Simulation summary

GGA-PBEsol run on Zn3Mg3S2Te4 in P3m1 (remark: without LO-TO splitting) finished: highest Γ-point phonon frequency = 373 cm⁻¹
GGA-PBEsol run on CaMg2Ag2 in I4/mmm (remark: without LO-TO splitting) finished: highest Γ-point phonon frequency = 278 cm⁻¹
HSE run on Ag2TiF6 in P-31m (remark: without LO-TO splitting) finished: highest Γ-point phonon frequency = 608 cm⁻¹
GGA-PBEsol run on InZnIrZr in F-43m, [110] axis strained uniaxially by +1% (remark: without LO-TO splitting) finished: highest Γ-point phonon frequency = 197 cm⁻¹
HSE run on CrSc2N3 in I4/mmm, lattice parameters set to Sc2TiN3 values (remark: without LO-TO splitting) finished: highest Γ-point phonon frequency = 656 cm⁻¹
GGA-PBEsol run on Y4AgZn in P4/mmm (remark: without LO-TO splitting) finished: highest Γ-point phonon frequency = 145 cm⁻¹
BEEF-vdW run on AlSc2In in P4/mmm (remark: doubtful: differences from other cells or methods may come from unequal k-meshes, smearings or other settings; without LO-TO splitting) finished: highest Γ-point phonon frequency = 267 cm⁻¹
SevenNet-l3i5 (machine-learned potential) run on CsRbPtH2 in R3m (remark: doubtful: it relaxed to a cell whose proportions differ from the given one's by over 8%; without LO-TO splitting) finished: highest Γ-point phonon frequency = 2604 cm⁻¹
GGA-PBEsol run on Sn2Cu2AuAg3 in Amm2 (remark: without LO-TO splitting) finished: highest Γ-point phonon frequency = 178 cm⁻¹
GFN1-xTB (tight binding) run on In6P3As2Sb in P3m1 (remark: without LO-TO splitting) finished: highest Γ-point phonon frequency = 348 cm⁻¹
r²SCAN run on PbMgCs2Te4 in I-42m (remark: without LO-TO splitting) finished: highest Γ-point phonon frequency = 237 cm⁻¹
GGA-PBEsol run on GaAl2B2Sb5 in Imm2 (remark: without LO-TO splitting) finished: highest Γ-point phonon frequency = 511 cm⁻¹
PET-OMat-S (machine-learned potential) run on NiYB2 in Amm2, lattice parameters set to YNiC2 values (remark: without LO-TO splitting) finished: highest Γ-point phonon frequency = 1114 cm⁻¹
rVV10 run on BiNO2F6 in Cmmm, under 3 GPa pressure (remark: doubtful: it relaxed to a cell whose proportions differ from the given one's by over 8%; without LO-TO splitting) finished: highest Γ-point phonon frequency = 2317 cm⁻¹
HSE run on Mg2GeO4 in Imma (remark: without LO-TO splitting) finished: highest Γ-point phonon frequency = 813 cm⁻¹ [measured: Mg2GeO4 (Fd-3m): highest zone-centre phonon 777 cm⁻¹ (powder, Raman)]
r²SCAN run on CaIn2Se4 in Fd-3m (remark: without LO-TO splitting) finished: highest Γ-point phonon frequency = 232 cm⁻¹
r²SCAN run on PbCdF6 in R-3, +3% biaxial strain parallel to (0001) (remark: without LO-TO splitting) finished: highest Γ-point phonon frequency = 543 cm⁻¹
GGA-PBEsol run on TaMgN2 in I4_1/amd (remark: without LO-TO splitting) finished: highest Γ-point phonon frequency = 590 cm⁻¹
GGA-PBEsol run on Rb2ClBr in P4/mmm (remark: without LO-TO splitting) finished: highest Γ-point phonon frequency = 105 cm⁻¹
GGA-PBEsol run on Mg2SeTe in R3m, -3.6% (0001) biaxial strain, out-of-plane dimension fixed (remark: without LO-TO splitting) finished: highest Γ-point phonon frequency = 327 cm⁻¹
PET-OMat-S (machine-learned potential) run on HfPdCuSi2 in I-4m2 (remark: without LO-TO splitting) finished: highest Γ-point phonon frequency = 518 cm⁻¹
r²SCAN run on InAl3NSb3 in R3m (remark: without LO-TO splitting) finished: highest Γ-point phonon frequency = 694 cm⁻¹
GGA-PBEsol run on Ge4SnTe5 in R-3m (remark: without LO-TO splitting) finished: highest Γ-point phonon frequency = 160 cm⁻¹
r²SCAN run on Ni4PdSr in P-6m2 (remark: without LO-TO splitting) finished: highest Γ-point phonon frequency = 258 cm⁻¹